Computed values

Within CHGNet 0.3.0 (machine-learned potential), Al3 C3 Sc1 in P63/mmc (-1% uniaxial strain along [0001]) is found to have a V/N of 11.7 Å^3/atom. As measured, unstrained Al3 C3 Sc1 (P63/mmc) has a volume of 11.68 Å³/atom (diffraction).
ordered GaSe0.5S0.5 in R3m (at 6 GPa) was studied in PBE+D3(BJ), where its V/N equals 20.5 Å^3/atom.
Within MACE-MPA-0 (machine-learned potential), Ge2 Si4 Ta2 Ti1 in C2 is found to have a lowest optical phonon frequency at Γ (imaginary shown as negative) of 112.8 cm-1.
Within PBEsol, Ge2 Nb1 Si2 Ti1 in C2 (+0.5% uniaxial strain along [100]) is found to have an a of 4.903 Å, a cell length b of 8.410 Å, a c of 4.977 Å, a theoretical density of 6.351 g/cc, a mean nearest-neighbour distance of 2.576 Å and a shortest Ge nearest-neighbour distance of 2.562 Å.
Bi1 Li2 Nb1 O6 in R3 (+1.5% uniaxial strain along [0001]) was studied in LDA, where its calculated energy band gap equals 1.47 eV.
Within PBEsol, Al4P3As in Pm (-1.5% biaxial strain in the (100) plane) (remark: doubtful) is found to have an orientationally averaged effective hole mass (harmonic average) of 0.451 m₀.
Within r2SCAN+rVV10, brucite-type H2NiO2 (remark: without LO-TO splitting) is found to have a top zone-centre optical mode of 3752 cm-1. When it is measured, the highest zone-centre phonon is 3634 cm⁻¹ (powder, FTIR spectroscopy).
A 2D form of ordered Cd0.5Zn0.5F2 was studied in HSE06, where its calculated lowest direct band-gap energy E_dir equals 6.204 eV.
Within PBE, W in Im-3m (-3% biaxial strain in the (001) plane) is found to have a V/N of 15.5 Å^3/atom. As measured, unstrained W (Im-3m) has a volume of 15.85 Å³/atom (298 K, diffraction).
O9 Pb3 Ti2 Zr1 in Pm was studied in MACE-MPA-0+D3(BJ) (machine-learned potential), where its V/N equals 13.6 Å^3/atom.
Within MACE-MPA-0 (machine-learned potential), Ca2 O3 Zn1 in Immm is found to have a lowest optical phonon frequency at Γ (imaginary shown as negative) of -120.8 cm-1.
A sheet of V2MoO8 (+1% uniaxial strain along a shortest lattice vector) was studied in PBEsol (remark: doubtful), where its IP equals 8.22 eV.
3C-AlN was studied in PET-OMAD-S (machine-learned potential), where its V/N equals 10.5 Å^3/atom. Measurements on AlN (P63mc) find a volume of 10.43 Å³/atom (diffraction).
cotunnite-type BaI2 was studied in LDA, where its V/N equals 38.7 Å^3/atom. Experimentally, BaI2 (Pnma) has a volume of 42.18 Å³/atom (diffraction).
Within PBEsol, Ag1 Zr3 in Pm-3m (-1% biaxial strain in the (001) plane) is found to have a V/N of 20.4 Å^3/atom. In experiments on unstrained Ag1 Zr3 (P4/mmm), the volume is 20.78 Å³/atom (diffraction).
MgZn2O3 in Cmc21 (-0.8% uniaxial strain along [010]) was studied in PBE, where its V/N equals 12.3 Å^3/atom.
Mo1 S3 Se1 W1 in P3m1 (+2.4% biaxial strain in the (0001) plane) was studied in LDA, where its orientationally averaged effective hole mass (harmonic average) equals 0.639 m₀.
Within PBEsol, Hf1 N3 Ti1 V1 in P3m1 (at 16 GPa) is found to have a V/N of 9.3 Å^3/atom.
Within r²SCAN, B3 AgBr (+1.5% biaxial strain in the (001) plane, other dimensions held) is found to have an orientationally averaged effective hole mass (harmonic average) of 0.675 m₀, a strain energy of 2.574 meV atom⁻¹ and a ⟨σ∥⟩ (tension positive) of 0.918 GPa. As measured, unstrained AgBr (Fm-3m) has a hole mass of 0.79 m_e (single crystal, polaron mass; one of two values from band anisotropy, cyclotron resonance).
Ga2Al2SnO8 in C2/m was studied in PBEsol, where its arithmetic mean of the Voigt and Reuss shear moduli equals 74.59 GPa, its aggregate Young's modulus Y (VRH) equals 194.1 GPa, its Poisson's ratio (Voigt–Reuss–Hill average) equals 0.301, its isotropic aggregate VP equals 7.234 km s⁻¹ and its speed of sound (shear waves, polycrystal) equals 3.857 km s⁻¹.
Within PBE+D4, In3 P2 Sb1 in P3m1 is found to have an arithmetic mean of the Voigt and Reuss shear moduli of 24.34 GPa, an aggregate Young's modulus Y (VRH) of 63.50 GPa, an elastic stiffness coefficient c11 of 90.87 GPa, an elastic stiffness coefficient c12 of 38.12 GPa, an elastic stiffness coefficient c13 of 31.69 GPa and an elastic stiffness coefficient c33 of 102.0 GPa.
Within SevenNet-0 (machine-learned potential), Ge2 Si2 Ta1 Zr1 in C2 is found to have an arithmetic mean of the Voigt and Reuss shear moduli of 51.60 GPa, an aggregate Young's modulus Y (VRH) of 138.1 GPa, a Poisson's ratio (Voigt–Reuss–Hill average) of 0.338, an isotropic aggregate VP of 5.139 km s⁻¹, a speed of sound (shear waves, polycrystal) of 2.544 km s⁻¹ and a Debye temperature derived from elastic moduli of 334.4 K.
A 2D form of B1 Sb1 (+1% biaxial strain in its plane) was studied in PBEsol, where its IP equals 4.61 eV.
Within PBE, Co1 F4 Ni1 in Cmmm (+2.4% biaxial strain in the (001) plane) is found to have a maximum first-shell Ni–neighbour separation r_max of 2.065 Å and a perpendicular strain ε⊥ along the (001) normal of -2.010 %.
C3 Hf4 N1 in R-3m was studied in WC (remark: doubtful: it includes the strain energy of another functional's geometry), where its formation energy per atom equals -1.39 eV atom⁻¹.
Within r²SCAN, ErAl2 in Fd-3m is found to have a V/N of 19.6 Å^3/atom.
Within PBE, erniggliite (Tl2As2SnS6) (-2.4% biaxial strain in the (0001) plane) is found to have an electron effective mass m* of 0.46 m₀.
Within GFN1-xTB (tight binding), Se8 W3 Zr1 in Pmm2 (-0.5% uniaxial strain along [001]) is found to have a V/N of 19.9 Å^3/atom.
Al2 Te3 in Cc was studied in LDA, where its formation energy per atom equals -0.38 eV atom⁻¹. In experiments on Al2 Te3 (phase not stated), the formation enthalpy is -78 kcal/mol (298 K, combustion microbomb calorimetry).
Within PBEsol, Hf1 O4 Si1 in P-3m1 (at 2 GPa) is found to have an orientationally averaged effective hole mass (harmonic average) of 1.317 m₀.
CdI2-type FeBr2 in P-3m1 (+2% uniaxial strain along [11-20]) was studied in HSE06, where its magnetic moment equals 1.33 μ_B/atom. Experimentally, unstrained FeBr2 (P-3m1) has a saturation moment per atom of 1.416 μB (in a saturating field, 4.2 K, magnetization above the metamagnetic transition at 3.15 T).
RuAuGe2 in Pmn21 was studied in PBE, where its DOS near EF (about ±0.2 eV) equals 0.353 states/eV per atom.